Compound & Space group & System & Method & Remark & Result & experiment \\
\hline
alpha-P4S3 & Pnma, No. 62 & - & optB86b-vdW & - & length of lattice vector a 10.409 Å; lattice parameter b 9.520 Å; c 13.581 Å & a = 10.456, b = 9.548, c = 13.625 Å (diffraction, on the paper's own axes) \\
beta-GeS2 & P2_1/c, No. 14 & - & r2SCANh & - & cell volume per atom 28.0 Å³/atom & volume 25.78 Å³/atom (diffraction) \\
α-B6O & - & - & SCAN & - & bulk modulus B 241 GPa & bulk modulus 223 GPa (ceramic, 298 K, with <1% boron, extrapolated to zero porosity) \\
K2EuGeSe5 & P2_1/c, No. 14 & - & r2SCAN+D3 & - & formation energy per atom -1.22 eV per atom & - \\
Mg7Si4O14(OH)2 & C2, No. 5 & - & optB86b-vdW & - & formation energy per atom -2.76 eV per atom & - \\
gamma′-Ni3Al & - & - & r2SCANh & - & Debye temp. 545 K & Debye temperature 462 K (from elastic constants, from measured elastic moduli) \\
monoclinic LaPO4 & - & - & DFT-PBE & - & bulk modulus B 102 GPa & bulk modulus 117 GPa (polycrystal) \\
seligmannite (PbCuAsS3) & - & at the r2SCAN geometry & HISS & - & calculated energy gap 2.02 eV & band gap 1.33 eV (295 K) \\
SbAs & R3m, No. 160 & - & DFT-r2SCAN & - & length of lattice vector a 4.065 Å; c 11.190 Å & a = 4.066, c = 10.889 Å (single crystal, 295 K, single-crystal X-ray diffraction) \\
tetragonal FeTe & P4/nmm & - & revPBE+D3 & - & cell volume per atom 19.8 Å³/atom & FeTe (P63/mmc): volume 17.67 Å³/atom (diffraction) \\
xenotime YPO4 & I4_1/amd, No. 141 & - & SCAN & - & cell volume per atom 11.9 Å³/atom & volume 11.90 Å³/atom (diffraction) \\
α-MnS & Fm-3m, No. 225 & - & optB88-vdW & in its own antiferromagnetic order & net spin moment 0.00 μB/atom & - \\
inverse spinel CoFe2O4 & Imma, No. 74 & - & BEEF-vdW & - & formation energy per atom -1.21 eV per atom & CoFe2O4 (Fd-3m): formation enthalpy -1089 kJ/mol, or -1.6119 eV/atom (298 K) \\
Ba6BiB3S12 & P2_1/c, No. 14 & - & MS2 & - & formation energy per atom -1.56 eV per atom & - \\
La3CuO2S3 & Pnma & on the r2SCAN structure & CAM-B3LYP & - & calculated energy gap 4.66 eV & - \\
LaNiO2 & P4/mmm & - & r2SCANh & - & length of lattice vector a 3.960 Å; c 3.345 Å & a = 3.958, c = 3.363 Å (infinite-layer tetragonal, 300 K, powder XRD) \\
Ta4AlC3 MAX phase & - & - & r2SCAN+rVV10 & - & bulk modulus B 252 GPa & bulk modulus 261 GPa (high-pressure X-ray diffraction) \\
AlAs & - & - & DFT-PBE & - & cell volume per atom 23.5 Å³/atom & volume 22.67 Å³/atom (diffraction) \\
Ti2SnC MAX phase & P63/mmc & - & PBE0 & - & cell volume per atom 14.7 Å³/atom & - \\
K2EuSiSe5 & P2_1/c, No. 14 & - & B3LYP & - & spin contribution to the Eu magnetic moment 6.93 Bohr magnetons & - \\
orthorhombic bixbyite Mn2O3 & - & - & revTPSS & - & spin contribution to the Mn magnetic moment 3.28 Bohr magnetons & ordered moment 3.1 μB (for Mn, 2 K, neutron powder diffraction) \\
cotunnite-type PbBr2 & - & - & DFT-r2SCAN & - & length of lattice vector a 8.151 Å; lattice parameter b 4.738 Å; c 9.808 Å & a = 8.059, b = 4.732, c = 9.54 Å (diffraction, on the paper's own axes) \\
corundum-type Mg4Ta2O9 & P-3c1 & on the r2SCAN structure & an optimally tuned hybrid with spin-orbit coupling & - & calculated lowest direct bandgap 7.09 eV & - \\
chalcopyrite ZnSnP2 & I-42d, No. 122 & - & DFT-r2SCAN & - & static dielectric constant 12.8 & static permittivity 10 (chalcopyrite, 300 K) \\